| formula | symmetry | case | theory | remark | calculated electronic band gap [eV] | measured |
|---|---|---|---|---|---|---|
| Ga$_3$PdSn | P2$_1$/m, no. 11 | (010) surface plane, 7.8 Å film | HSE06 | - | 0.00 | - |
| At$_2$Cd | R-3m, no. 166 | - | HSE06+D3 | - | 2.20 | - |
| HfP2O6ClF | P3m1 | - | evGW0@PBEsol | - | 8.44 | - |
| Al$_5$Ni$_2$Ta | I4/mmm, no. 139 | (100) surface plane, 5.9 Å film | SG4 | - | 0.00 | - |
| scheelite gadolinium niobate | - | (001) surface plane, 8.3 Å film | HSE06 | - | 5.25 | GdNbO4 (C2/c): optical gap = 4.93 eV (from a fit that allows for excitons, at an unstated temperature, by diffuse reflectance, on a powder) |
| Au$_4$Bi$_4$O$_4$SSe$_3$ | Imm2, no. 44 | - | r²SCAN | doubtful: the gap is so narrow that the bands may be crossed or inverted | 0.05 | - |
| MgS$_4$Y$_8$ | I4/m, no. 87 | (101) surface plane, 3.7 Å film | PBEsol | - | 0.00 | - |
| ordered Mg$_{0.5}$Cd$_{0.5}$Se | P-4m2, no. 115 | - | HSE06 | - | 2.43 | - |
| BiCsSTe | R3m, no. 160 | - | WC | - | 1.22 | - |
| Au7Ag2 | P-31m | (10-10) surface, 8.6 Å film | r²SCAN | - | 0.00 | - |
| CuNiTe | P4/nmm, no. 129 | (001) surface plane, 5.8 Å film | HSE03 | - | 0.00 | - |
| Ca$_2$Rh | Fm-3m, no. 225 | (111) surface plane, 15.7 Å film | r2SCAN+D3(BJ)-ATM+SOC | - | 0.00 | - |
| BaPb2F5I | P4/nmm | - | HSE06 | - | 3.99 | - |
| Li2ReBr6 | P-31m | sheet, 2 layers | HSE06 | not the ground state | 2.64 | - |
| Sc4TiO4Se4 | C2/m | (100) surface, 13.1 Å film | HSE06 | doubtful | 0.22 | - |
| CuIr | P4/nmm, no. 129 | - | HSE06 | - | 0.00 | - |
| Gd$_2$Si$_2$O$_7$ (gadolinium pyrosilicate) | P2$_1$/c, no. 14 | - | PBEsol | - | 3.49 | - |
| TlIO$_4$ (thallium(I) periodate) | I4$_1$/a, no. 88 | - | OFR2 | - | 2.55 | - |
| NbPt$_3$Rh | - | (001)-cut slab, about 8 Å thick ({110} on the underlying tetragonal axes) | r²SCAN | - | 0.00 | - |
| Ag4Cu5 | - | (001) film, about 12 Å thick ({531} on the underlying cubic axes), with Rh for the outermost Ag | HSE03 | - | 0.00 | - |
| CdHg$_2$Te$_5$Zn$_2$ | R3m, no. 160 | (010) surface plane, 8.9 Å film | HSE06 | - | 1.86 | - |
| tetragonal calcium titanium oxide | - | - | HSE06 | - | 3.82 | CaTiO3 (Pnma): band gap = 3.6 eV (approximate) |
| EuI$_2$ (europium diiodide) | P2$_1$/c, no. 14 | - | PBEsol | - | 0.84 | - |
| AuGaZr | F-43m, no. 216 | (110) surface plane, 13.2 Å film | HSE06 | - | 0.00 | - |
| ClINb$_2$Se$_8$ | P1, no. 1 | - | MGGAC | - | 0.00 | - |
| Ni$_3$Ta | R-3m, no. 166 | - | HSE06 | - | 0.00 | - |
| InGaSTe | R3m | sheet, 1 layer | HSE06+D3 | - | 2.35 | - |
| In$_5$N$_3$P$_2$ | R3m, no. 160 | (11-20) surface plane, 7.5 Å film | LDA | - | 0.55 | - |
| KCNS | Pbcm | - | HSE06@PBE | - | 5.14 | - |
| YO (yttrium monoxide) | R-3m, no. 166 | - | HSE06 | - | 0.00 | - |
| AgHf | - | (001)-cut slab, about 13 Å thick, with Ta for the outermost Hf | LDA | - | 0.00 | - |
| Ca6AuAg | I4/mmm | (100) surface, 7.8 Å film | HSE06 | - | 0.00 | - |